compound, symmetry, case, method, volume per atom [Å3/atom], experiment
SrB6, Pm-3m, -, MS0, 10.5, -
Na₂ScFeO₄, P2/m, -, MACE-MPA-0 (machine-learned potential), 11.5, -
Ba₂SrMgS₄, P2/m, -, DFT (LDA), 26.2, -
MgTi2O4, Fd-3m, +1.2% uniaxial strain along [111], DFT (PBEsol), 10.7, -
CsRbCd₂SbAs, P4mm, -, DFT (PBEsol), 32.0, -
ZnY₂Pd₃, P4/mmm, -, DFT (LDA), 17.9, -
Pb₃ZnSe₄, R-3m, -, GFN1-xTB (tight binding), 24.9, -
Na₄BaAs₂, R-3m, "biaxial ε∥ = +1%, (10-10) plane", hybrid DFT (HSE06), 27.4, -
HfMoSn₂S₈, C2/m, "biaxial ε∥ = +0.8%, (001) plane", DFT (r2SCAN), 23.3, -
Ca₂PbCl₆, P-31m, -, vdW-DF-cx, 28.7, -
RhPt₆Ag₃, P3m1, -, DFT (r2SCAN), 15.7, -
CrSi (chromium monosilicide), P2₁3, -3% [110] uniaxial strain, MACE-MPA-0 (machine-learned potential), 12.4, unstrained CrSi (P213): volume = 12.33 Å³/atom (diffraction)
rock-salt indium monoarsenide, -, -, LAK, 24.2, InAs (F-43m): volume = 27.79 Å³/atom (diffraction)
NiCu4Al2, R-3m, +0.8% uniaxial strain along [11-20], SevenNet-l3i5 (machine-learned potential), 12.7, -
Mg2Al2S3Te2, P-3m1, -, rev-vdW-DF2, 24.1, -
Mg₂Sc₂Nb, I4/mmm, -, DFT (r2SCAN), 22.0, -
ordered Ga₀.₂Al₀.₈N, I-4, +1% [110] uniaxial strain, DFT (PBEsol), 10.7, -
C₂₀H₁₈, C2, "biaxial ε∥ = +3.6%, (001) plane", HSE06+D3, 9.2, "unstrained C20H18 (C2): volume = 9.16 Å³/atom (130 K, diffraction)"
TaPd₇, I4/mmm, -, EAM (force field), 15.2, -
Ti2SnN, P63/mmc, -, r2SCAN-L, 14.6, -
AgAlSe₂ (silver aluminium diselenide), P4₂/m, -, SevenNet-0 (machine-learned potential), 33.9, AgAlSe2 (I-42d): volume = 23.83 Å³/atom (diffraction)
Ba3MgTa2O9, P-3m1, at 6 GPa, DFT (PBEsol), 13.0, Ba3MgTa2O9 (P-3m1) at ambient pressure: volume = 13.65 Å³/atom (diffraction)
Hg₃Zn₄Te₇, R3m, R3m atomic arrangement with 29% mixed pairs, Stillinger-Weber (force field), 30.5, -
MoPO5, C2/c, -, MACE-MPA-0 (machine-learned potential), 13.1, "MoPO5 (Cc): volume = 12.23 Å³/atom (300 K, diffraction)"